Computed values

A 2D sheet of Pb₃CdO₄ in P4mm (1L) was studied in PBE0@PBE, where its theoretical smallest direct gap equals 3.446 eV.

Within LDA, the (11-20) surface of RbLiO in P63/mmc (3.4 Å film) is found to have a theoretical smallest direct gap of 0.956 eV.

As measured, InAs (wurtzite, P63mc) has a band gap of 0.44 eV (nanostructure, 300 K, polarized photocurrent spectroscopy). Within HSE06, the wurtzite indium arsenide (10-10) surface (3.8 Å thick film) is found to have a theoretical smallest direct gap of 2.011 eV.

Within PBE, the BiAgAsI (11-20) surface in R3m (12.5 Å thick film) (remark: doubtful: the cells may differ in a second way, such as a distortion that only some of them made, so their differences needn't come from the stated change) is found to have a theoretical smallest direct gap of 0.958 eV.

Within LDA, the PbMgSSe (11-20) surface in R3m (4.0 Å thick film) is found to have a theoretical smallest direct gap of 2.470 eV.

In experiments on bulk Si (Fd-3m), the smallest direct gap is 3.29 eV (single crystal, 300 K, low-field Schottky-barrier electroreflectance). the diamond cubic silicon (0 0 1) surface in Fd-3m (slab thickness 4.1 Å, H-passivated) was studied in PBEsol, where its theoretical smallest direct gap equals 2.409 eV.

Within HSE06@PBE, the (0 0 1) face of AlTaO₄ (aluminum tantalate) in P2/c (7.3 Å thick film) is found to have a theoretical smallest direct gap of 4.864 eV.

A (110) film of LiZnP (about 8 Å thick, with Cu for the outermost Li) was studied in r²SCAN, where its theoretical smallest direct gap equals 1.002 eV.

In the lab, bulk InGaO3 (β-Ga2O3 type, C2/m) shows a band gap of 3.3 eV (approximate). the InGaO₃ (10-11) surface in R-3 (8.6 Å thick film) was studied in r²SCAN+D3(BJ), where its theoretical smallest direct gap equals 1.746 eV.

Within r²SCAN, W2MoSi6 in C222 (remark: doubtful: the gap is so narrow that the bands may be crossed or inverted) is found to have a theoretical smallest direct gap of 0.642 eV.

A 2D sheet of ZrSSe in P3m1 (1L) was studied in HSE06@PBE (remark: doubtful: differences from other cells or methods may come from unequal k-meshes, smearings or other settings), where its theoretical smallest direct gap equals 2.317 eV.

As measured, CdTeMoO6 (P-421m) has a band gap of 3.59 eV (tetragonal). CdTeMoO₆ in P-42₁m was studied in HSE06@PBE, where its theoretical smallest direct gap equals 4.646 eV.